First-principles data

CoRhPt₄Al₆ (I4/mmm, No. 139) was studied in r²SCAN, where its volume equals 13.8 Å³ per atom.
Within GGA-PBEsol, Hg₂Zn₃S₂Se₃ (R3m, No. 160) is found to have a volume of 23.5 Å³ per atom.
Within PET-MAD-S 1.6 (machine-learned potential), Cs₂SrSn₂S₄ (C2/m, No. 12) is found to have a volume of 32.5 Å³ per atom.
Hf₂CoN (Cmcm, No. 63) (-1.6% uniaxial strain along [010]) was studied in r²SCAN, where its volume equals 13.7 Å³ per atom.
AgZn2GaTe4 (I-42m) was studied in PET-OMat-S (machine-learned potential), where its volume equals 30.6 Å³ per atom.
TaTiMo₂Si₄ (Pm, No. 6) was studied in GGA-PBEsol, where its volume equals 14.3 Å³ per atom.
Ga2Al2BSb5 (R3m) was studied in r²SCAN, where its volume equals 27.0 Å³ per atom.
Within r²SCAN, CaLa2Mg (P4/mmm) is found to have a volume of 35.8 Å³ per atom.
Within r²SCAN, GaAsO4 (C2221) is found to have a volume of 14.8 Å³ per atom. Measurements on GaAsO4 (P3121) find a volume of 13.61 Å³/atom (173 K, diffraction).
AgInI₄ (I4̄, No. 82) was studied in SCAN+rVV10, where its volume equals 40.2 Å³ per atom.
Within Stillinger-Weber (force field), Cd₅Hg₃Se₄Te₄ (R3m, No. 160) is found to have a volume of 30.8 Å³ per atom.
β-Sn (I4₁/amd, No. 141) (-1% uniaxial strain along [001]) was studied in GFN1-xTB (tight binding), where its volume equals 22.1 Å³ per atom. In experiments on unstrained Sn (I41/amd), the volume is 27.06 Å³/atom (298 K, diffraction).
Within GGA-PBEsol, TiNbSi₄C₆ (Pmm2, No. 25) is found to have a volume of 11.3 Å³ per atom.
Within B1WC, davemaoite (CaSiO₃) (Pm3̄m, No. 221) is found to have a volume of 9.0 Å³ per atom. As measured, CaSiO3 (P-1) has a volume of 13.26 Å³/atom (diffraction).
Within GGA-PBEsol, IrRhZnAl (F4̄3m, No. 216) is found to have a volume of 13.2 Å³ per atom.
Within r²SCAN, BaHgAsH (P4/nmm) (-1.5% biaxial strain in the (001) plane) is found to have a volume of 23.0 Å³ per atom.
Within MACE-MPA-0 (machine-learned potential), In₄Co₄BiSb₃ (P4̄3m, No. 215) is found to have a volume of 20.2 Å³ per atom.
Within GGA-PBEsol, GaAl3P2As2 (Cmm2) is found to have a volume of 21.6 Å³ per atom.
Sc₄InAl₃N₈ (R3m, No. 160) was studied in PET-MAD-S 1.6 (machine-learned potential), where its volume equals 10.3 Å³ per atom.
Within BLYP+D3, cubic Ca₂Sn (Fm3̄m, No. 225) (-2% uniaxial strain along [001]) is found to have a volume of 34.1 Å³ per atom.
Mg2Cd2Hg2Te3S3 (C2) was studied in r²SCAN, where its volume equals 29.3 Å³ per atom.
PtPd3 (Cmmm) was studied in PET-OMAD-S (machine-learned potential), where its volume equals 14.6 Å³ per atom.
SrMg (Pmma, No. 51) was studied in AM05, where its volume equals 35.7 Å³ per atom.
Within LDA, Na2ZnSiS4 (I-4) is found to have a volume of 20.9 Å³ per atom.